First-principles data

compound; symmetry; case; theory; theoretical Eg [eV]; observed
orthorhombic CdCoS2; Pna2_1; -; DFT-HSE06; 3.1; -
CsRbMg2P2; P4/nmm; -; DFT-HSE06; 2.1; -
NiAs-type MgTe; -; -; DD-RSH-CAM with spin-orbit coupling; 1.4; MgTe (F-43m): band gap 3.6 eV
orthorhombic Be2CuGaHg2Te6; P222_1; -; HSE06 with spin-orbit coupling; 1.2; -
rhombohedral LaNa3O3; R-3; -; r²SCAN+rVV10; 3.3; -
Mg11InSe8S4; P1; no spin; HSEsol; 1.4; -
tetragonal Na4Se4Sn; P-42_1c; -; DFT-HSE06; 2.5; Na4Se4Sn (tetragonal): band gap 2.17 eV (single crystal)
orthorhombic Cl9GaTl2; C222_1; -; DFT-r2SCAN; 1.5; -
tetragonal MgS5Zn4; I-4m2; -; DFT-HSE06; 3.5; -
tetragonal CaLi2O4Si; I-42m; -; DFT-r2SCAN; 6.2; -
tetragonal CdNa2Se4Sn; I-4; -; r²SCAN+rVV10; 1.8; -
cubic Ca4N4Zr; P-43m; -; r²SCANh; 2.5; -